First-principles data

- Y₂CoMnCSi₂ (space group Cm), -3% uniaxial strain along [001], other dimensions held: SevenNet-0 (machine-learned potential) energy relative to the unstrained cell 8.256 meV/atom, uniaxial stress, positive in tension -5.622 GPa
- C₆H₄N₂O (space group P2₁/c), at 1 GPa: HSE06+D3 volume 9.8 Å³/atom; vs expt.: C6H4N2O (P21/c) at ambient pressure: volume 10.66 Å³/atom (295 K, diffraction)
- Mg₄CuGa (space group I422), at 4 GPa: DFT (r2SCAN) density of states within about 0.2 eV of the Fermi level 0.333 states/eV per atom
- NaHg₂GaS₄ (space group I4̄2m), +0.75% biaxial strain in the (001) plane: SOGGA mean electron effective mass 0.12 m_e
- CoNi3Si4 (space group R3): DFT-PBEsol density of states within about 0.2 eV of the Fermi level 0.275 states/eV per atom
- Pd5PbAs (space group P4/mmm): DFT (r2SCAN) reflectance at 589 nm 63.18 %, refractive index at 589 nm 2.716, extinction coefficient at 589 nm 3.962, refractive index at 193 nm 1.559, extinction coefficient at 193 nm 1.719
- Co₃IrNi₂ (space group P2/m): DFT (r2SCAN) density 11.74 g/cm³, mean distance to the nearest neighbour 2.463 Å, lattice constant a 4.392 Å, lattice constant b 2.540 Å, lattice constant c 6.166 Å, β of the conventional cell 90.65 °
- CaPbAl₂O₅ (space group Cm): MGGAC (remark: doubtful) hole mass (harmonic mean over directions) 1.269 m_e
- Mn₂Pd₃Ni₃ (space group Pmmm): DFT (r2SCAN) lowest optical phonon at the zone centre (negative if imaginary) 117.8 cm⁻¹
- KFeF₆ (space group R3̄): PBEsol+SOC computed band gap 1.50 eV
- RbCrS₂ (space group C2/c): hybrid DFT (HSE06) (remark: doubtful: it relaxed to a cell whose proportions differ from the given one's by over 8%) volume 29.8 Å³/atom
- ZrTaTi₂Si₄ (space group Pmmm): DFT-PBEsol volume 15.3 Å³/atom
- Re₃Pt (space group Pm3̄m): DFT-PBEsol volume 14.5 Å³/atom
- In₂Au₄SbBi (space group Cmme): DFT (r2SCAN) (remark: doubtful) density of states within about 0.4 eV of the Fermi level 0.400 states/eV per atom
- MgAl₁₀O₁₆ (space group R3m): PBE0 computed band gap 7.36 eV
- chalcopyrite CdSiP₂, -1.5% biaxial strain in the (001) plane: hybrid DFT (HSE06) volume 21.0 Å³/atom
- Sc2TaC2 (space group C2/c), -3% biaxial strain in the (001) plane, other dimensions held: hybrid DFT (HSE06) density of states within about 0.2 eV of the Fermi level 0.245 states/eV per atom, energy relative to the unstrained cell 33.05 meV/atom, mean in-plane stress, positive in tension -13.11 GPa
- Mo2V2S3Te5 (space group P3m1): DFT (LDA) (remark: doubtful: it includes the strain energy of another functional's geometry) formation energy -0.53 eV/atom
- Pt₂S₃ (space group R3̄m), at 1.5 GPa: GFN1-xTB (tight binding) density of states within about 0.2 eV of the Fermi level 0.266 states/eV per atom
- BaAl₄O₇ (space group C2/c): DFT (r2SCAN) (remark: doubtful) hole mass (harmonic mean over directions) 1.801 m_e
- Ta3Nb2C5 (space group Immm), +0.75% biaxial strain in the (010) plane: hybrid DFT (HSE06) density of states within about 0.2 eV of the Fermi level 0.285 states/eV per atom
- TiCrNb16 (space group C2/m): DFT (r2SCAN) volume 17.6 Å³/atom
- C3H9ClSi (space group P21/m), at 4 GPa: r²SCAN+D3(BJ) mean electron effective mass 1.12 m_e
- C₁₀H₁₂Cl₂AuN₄O₂ (space group P1̄): HSE06+D3(BJ) (remark: doubtful: it includes the strain energy of another functional's geometry) formation energy -0.15 eV/atom
- Au₃TeSe₃Br (space group R3m): DFT-PBEsol (remark: doubtful: it relaxed to a cell whose proportions differ from the given one's by over 8%) volume 26.0 Å³/atom
- Bi3SbV4O16 (space group P2), -0.8% biaxial strain in the (100) plane: revM06 computed smallest direct gap 4.846 eV
- Mg2SnCdSe4 (space group C2/m): DFT-PBEsol computed band gap 0.16 eV
- WAl₂ (space group I4/mmm): DFT-PBEsol volume 15.1 Å³/atom
- Rb₄HfS₄ (space group I4̄2m): DFT-PBEsol computed band gap 2.46 eV
- Zr₂AuGa₃ (space group R3̄m), +2.4% biaxial strain in the (11-20) plane, other dimensions held: DFT (r2SCAN) mean distance to the nearest neighbour 2.817 Å, shortest distance from Zr to its first shell of neighbours 3.111 Å, longest distance from Zr to its first shell of neighbours 3.342 Å
- C₂H₂N₄O₁₂ (space group P2₁/c), +2.4% biaxial strain in the (010) plane, other dimensions held: DFT (LDA) computed smallest direct gap 4.061 eV
- Ca2CoNi3P4 (space group P-4m2): DFT (r2SCAN) net magnetic moment 0.16 μB/atom